β-CuI in P-3m1, No. 164 by r2SCAN+rVV10 -> volume 26 Å³ per atom [expt.: CuI (F-43m): volume 29.08 Å³/atom (diffraction)]
orthorhombic K<sub>2</sub>AgAs in Cmcm, No. 63 by PBE -> volume 31 Å³ per atom [expt.: K2AgAs (C2221): volume 29.86 Å³/atom (diffraction)]
rhombohedral SmCd<sub>3</sub> in R-3m, No. 166 by r2SCAN -> volume 24 Å³ per atom
rhombohedral HSi<sub>2</sub>O<sub>3</sub>Br in R3, No. 146 by rev-vdW-DF2 -> volume 19 Å³ per atom
triclinic PtSbF<sub>8</sub> in P-1, No. 2 by r2SCAN -> volume 15 Å³ per atom
CdPoO3 in R-3 by r2SCAN+rVV10 -> volume 15 Å³ per atom
BaCa2F6 in P-3m1 by HSE06 -> volume 16 Å³ per atom
sapphire (Al<sub>2</sub>O<sub>3</sub>) by r2SCAN+rVV10 -> volume 8 Å³ per atom [expt.: volume 8.50 Å³/atom (diffraction)]
trigonal Ca<sub>2</sub>PaSi<sub>6</sub> in P-3m1, No. 164 by r2SCAN -> volume 22 Å³ per atom
orthorhombic Cu<sub>2</sub>MnCl<sub>4</sub> in Cmmm, No. 65 by r2SCAN -> volume 20 Å³ per atom
LiCuS in F-43m by HSEsol -> volume 14 Å³ per atom
cubic LaAgSn in F-43m, No. 216 by r2SCAN -> volume 28 Å³ per atom
TlPO4 in Cmcm by PBEsol -> volume 13 Å³ per atom [expt.: volume 12.73 Å³/atom (diffraction)]
rhombohedral LiCdRe<sub>3</sub>N<sub>6</sub> in R3, No. 146 by r2SCAN -> volume 11 Å³ per atom
Ca2SiB7 in Cmmm by r2SCAN -> volume 12 Å³ per atom
monoclinic Na<sub>5</sub>Cu<sub>2</sub>Ni<sub>3</sub>O<sub>10</sub> in C2/m, No. 12 by r2SCAN+U -> volume 10 Å³ per atom